{"compound": "Ba4TiBi4", "space_group": "C2/c, monoclinic", "method": "r2SCAN+rVV10", "volumetric mass density [g/cm3]": 6.32, "ΔE vs. competing phases [meV atom⁻¹]": 11, "cohesive energy of the solid [eV atom⁻¹]": 3.67}
{"compound": "Mn5Fe2Co12", "space_group": "R3, rhombohedral", "method": "DFT (r2SCAN)", "volumetric mass density [g/cm3]": 8.25, "cohesive energy of the solid [eV atom⁻¹]": 4.45, "Fermi-level density of states [per eV per atom]": 0.465}
{"compound": "ordered Ga0.25Al0.75N", "space_group": "P6_3mc, hexagonal", "experiment": "Ga0.25Al0.75N (alloy, P63mc): band gap 5.2 eV (film, doped, 295 K, photoluminescence)", "method": "hybrid DFT (HSE06)", "calculated band gap [eV]": 4.94}
{"compound": "Mg3Cd3Te2Se4", "space_group": "P-4m2, tetragonal", "method": "r2SCAN+rVV10", "net spin moment [μB/atom]": 0.00}